First-principles data

DFT-LDA run on ordered W0.25Mo0.75Se2 [#25], in the unit cell of WMo3S8 finished: calculated smallest valence-to-conduction band gap at the same k-point = 0.802 eV
DFT (PBEsol) run on Sr2AgGaO4 (strontium silver gallium oxide) [#123], applied [110]–[001] shear of +3% finished: calculated smallest valence-to-conduction band gap at the same k-point = 1.632 eV
PBE+U run on BaSc2TiO6 (barium scandium titanium oxide) [#155], pressure: 10 GPa finished: calculated smallest valence-to-conduction band gap at the same k-point = 2.253 eV
HSE06@PBE run on WN2 (tungsten nitride) [#227], uniaxial strain ∥ [001]: +4.5%, transverse dimensions constant finished: calculated smallest valence-to-conduction band gap at the same k-point = 1.410 eV
DFT (PBEsol) run on trigonal K1.5Na0.5SeO4 finished: calculated smallest valence-to-conduction band gap at the same k-point = 3.820 eV
PBE0 run on InGa2Al3N6 [P3m1], -2.4% biaxial strain in the (10-10) plane finished: calculated smallest valence-to-conduction band gap at the same k-point = 3.232 eV
GW (G0W0 from PBE) run on ordered AlP0.5As0.5 [#160], pressure: 4 GPa finished: calculated smallest valence-to-conduction band gap at the same k-point = 2.946 eV
B3LYP run on zinc-blende BP [F-43m] finished: calculated smallest valence-to-conduction band gap at the same k-point = 4.927 eV [experimental value: BP (F-43m): smallest direct gap 4.25 eV (film, photo- and electroreflectance)]
HSE06+D4 run on ordered MgCl1.5Br0.5 [#187] finished: calculated smallest valence-to-conduction band gap at the same k-point = 4.201 eV
r2SCAN meta-GGA run on KLaZr2O6 [I-42m], at 4.5 GPa finished: calculated smallest valence-to-conduction band gap at the same k-point = 4.552 eV
DFT (PBEsol) run on SnGe3Si2N8 [Pm], +3% biaxial strain in the (001) plane finished: calculated smallest valence-to-conduction band gap at the same k-point = 1.924 eV
HSE06@PBE run on MgSr2Ge2O7 [#113], uniaxial strain ∥ [001]: +1% finished: calculated smallest valence-to-conduction band gap at the same k-point = 5.535 eV